Crystal, Symmetry, Case, Method, Remark, Result, expt.
BaMoAsO6, P-31m, -, OFR2, doubtful: it includes the strain energy of another functional's geometry, formation enthalpy -2.02 eV atom⁻¹, -
Cd2ZnSSe2, Cmc2_1, -2.4% uniaxial strain along [100], r2SCAN50, -, theoretical minimum vertical band gap 4.424 eV, -
rhombohedral MoS2, -, +4.5% shear strain between [11-20] and [0001], rev-vdW-DF2, -, m_h* (harmonic average over directions) 0.749 mₑ; energy relative to the unstrained structure 2.015 meV atom⁻¹; shear stress component 0.792 GPa, "unstrained MoS2 (2H, P63/mmc): hole mass = 0.8 m_e (in the basal plane, 20 K, ARPES)"
CuAuInAlTe4, I-4, +1.6% biaxial strain in the (110) plane, HSE06, -, theoretical minimum vertical band gap 0.651 eV; energy relative to the unstrained structure 4.381 meV atom⁻¹; ⟨σ_∥⟩ (tension positive) 1.436 GPa, -
Mg2SnZnO4, P2/m, at 4 GPa, PBEsol, doubtful, m_h* (harmonic average over directions) 1.048 mₑ, -
AgPd5AlGa, I4mm, -, r²SCAN, -, N(E) within ~0.2 eV of E_F 0.357 states/eV per atom, -
ZnSnSSe, P6_3mc, -, rev-vdW-DF2, -, m_h* (harmonic average over directions) 0.566 mₑ, -
BaRuO3, P63mc, -, SOGGA, -, theoretical electronic band gap 0.00 eV, -
B2 CoFe, -, -, MACE-MPA-0 (machine-learned potential), -, mean atomic volume 11.7 Å³/atom, volume = 11.66 Å³/atom (diffraction)
MnGaB, Cmmm, -, r²SCAN, -, N(E) within ~0.2 eV of E_F 0.365 states/eV per atom, -
Na9PTe3, Pm-3m, -, LDA (VWN), -, electron effective mass m* 0.16 mₑ, -
Mg3CdPbSeTe4, Cm, -, GW (G₀W₀@r2SCAN), -, theoretical minimum vertical band gap 2.658 eV, -
SrCaS2O8, R-3, -1.6% uniaxial strain along [0001], LAK, -, m_h* (harmonic average over directions) 3.016 mₑ, -
SnPb3O6, R3, -, rev-vdW-DF2, -, min. optical phonon freq. at Γ (imag. as negative) 80.09 cm-1, -
AgTl5, I4/mcm, -, PBEsol, without LO-TO splitting, highest optical phonon frequency at Γ 100 cm-1, -
Hg2GeTe4, I-4, -2% biaxial strain in the (100) plane, GAM, -, mean atomic volume 36.7 Å³/atom, -
Ru4CoNi3, Imm2, -, PBEsol, -, formation enthalpy 0.16 eV atom⁻¹, -
LaAg3Sb2, P-3m1, -, SCAN, doubtful: it includes the strain energy of another functional's geometry, formation enthalpy -0.49 eV atom⁻¹, -
HfSn4S8Se2, C2/m, +3% biaxial strain in the (001) plane, r2SCAN+D3(BJ), -, theoretical electronic band gap 1.04 eV, -
NaLiCa2I6, R3, -, r²SCAN, -, mean atomic volume 37.6 Å³/atom, -
HgBe4SSe4, R3m, -, HSE06, -, theoretical minimum vertical band gap 1.570 eV, -
Ba2ScBiO2Te3, Cm, -, r²SCAN, -, formation enthalpy -2.00 eV atom⁻¹, -
CaAuAs, P-6m2, +2.4% uniaxial strain along [1-100], HSE06, -, N(E) within ~0.2 eV of E_F 0.167 states/eV per atom; average electron speed at the Fermi level 5.373 10⁵ m/s, -
PdCo3GeSi3, R3, at 5 GPa, MS-B86bl, -, mean atomic volume 11.5 Å³/atom, -